ScNbC2 (P63/mmc, #194) / PBEsol / heat of formation: -0.6 eV atom⁻¹
Y3Ru2Cd (P4/mmm, #123) / PBEsol+DMFT / maximum PM-phase persistent d-shell moment: 0.064 μB / maximum equal-time d-shell moment: 1.450 μB / ratio of the quasiparticle effective mass to the band mass: 1.060
Cu2AlInBr8 (C2, #5), superlattice period 1 + 1 / r2SCAN / volume: 31 Å^3/atom
Hf2Zr2C3S (Cmmm, #65), superlattice period 1 + 1 / revTPSS (remark: doubtful: it includes the strain energy of another functional's geometry) / heat of formation: -1.2 eV atom⁻¹
CrIr3 (Pm-3m, #221) / SevenNet-0 (machine-learned potential) / volume: 14 Å^3/atom
ScAgCuGa (F-43m, #216) / PET-MAD-S 1.6 (machine-learned potential) / volume: 16 Å^3/atom
FePdNi4 (P-3m1), 1 + 1 superlattice / PBEsol+SOC / magnetic moment: 0.9 Bohr magnetons per atom
dichlorophosphazene (Cmc21, #36) / rev-vdW-DF2 / volume: 23 Å^3/atom; vs observed: PNCl2 (Pnma): volume 22.48 Å³/atom (120 K, diffraction)